DFT results

ZrTi2C3 (#139)
functional: GGA-PBEsol
density of electronic states g(E) within roughly 0.2 eV on either side of the Fermi level: 0.142 states/eV per atom

CsCl-type nickel monoaluminide, Hf at the Al position (Hf_Al), 12.5% Hf
functional: PBEsol+DMFT
largest screened d-shell local moment in the paramagnetic phase: 0.041 Bohr magnetons
maximum instantaneous local moment of a d shell: 0.961 Bohr magnetons

Ni4Zn, film with its surfaces parallel to the (110) planes, about 12 Å thick ({210} on the underlying cubic axes), with Pt for the outermost Ni
functional: BEEF-vdW
magnetic moment per atom: 0.3 Bohr magnetons per atom

Co3Ni4Cu (P2/m), neutral C interstitial, 32-atom cell
functional: HSEsol
density of electronic states g(E) within roughly 0.4 eV on either side of the Fermi level: 0.246 states/eV per atom
spin polarisation near the Fermi level: -22.67 %
net spin magnetisation per cell: 35.44 Bohr magnetons
maximum spin magnetic moment on a single atom: 2.160 Bohr magnetons

MgPb7SeS7 (Cm)
functional: r²SCAN
ρ_calc: 7.096 g/cm3
average nearest-neighbor distance ⟨dNN⟩: 2.826 angstrom
lattice constant a: 27.39 angstrom
b lattice parameter: 4.170 angstrom
c lattice constant: 7.313 angstrom
lattice angle β of the conventional cell: 94.75 degrees

CsNaPtAs2(100) slab (#63), 6.8 Å film
functional: AM05
remark: doubtful: it includes the strain energy of another functional's geometry
surface energy γ: 0.1 J/m²

NiSn2 (Pnma), (010) surface, 6.0 Å film
functional: PET-OMat-S (machine-learned potential)
surface energy γ: 0.6 J/m²

Y2Sn3Si (#20)
functional: r²SCAN
remark: doubtful: it includes the strain energy of another functional's geometry
mixing energy relative to YSi2 and YSn2 in the I41/amd structure: 66.03 meV atom⁻¹

Lu2Si2O7 (P21/c), neutral O vacancy (site 3 of 4), 44-atom cell, from the pure elements
functional: GGA-PBEsol
formation energy: 6.0 eV

γ-cesium lead iodide (#62)
functional: r²SCAN
formation energy per atom: -1.4 eV/atom
observed: formation enthalpy = -538.9 kJ/mol (solution calorimetry in DMSO)

Ga3As2Sb (#115), neutral As vacancy defect (Vac_As) (site 3 of 3), 24-atom cell, from the pure elements
functional: r²SCAN
formation energy: 3.3 eV

NbV2 (#227), neutral Nb vacancy defect (Va_Nb), 24-atom cell, Nb-rich
functional: GGA-PBEsol
formation energy: 5.5 eV

BaSn2Ge2(100) slab (#139), 9.8 Å film
functional: r²SCAN
average nearest-neighbor distance ⟨dNN⟩: 2.952 angstrom
slab thickness between the outermost nuclei: 7.253 angstrom
smallest interatomic separation: 2.699 angstrom

AuCuSi2 (#10), neutral Si antisite on the Cu site (Si_Cu), 32-atom cell
functional: GGA-PBEsol
density of electronic states g(E) within roughly 0.4 eV on either side of the Fermi level: 0.230 states/eV per atom

Ru2Co3Ni2 (#8)
functional: HSE
computed energy gap: 0.0 eV

NbRuP(001) slab (#62), 7.1 Å film
functional: GGA-PBEsol
density of electronic states g(E) within roughly 0.2 eV on either side of the Fermi level: 0.857 states/eV per atom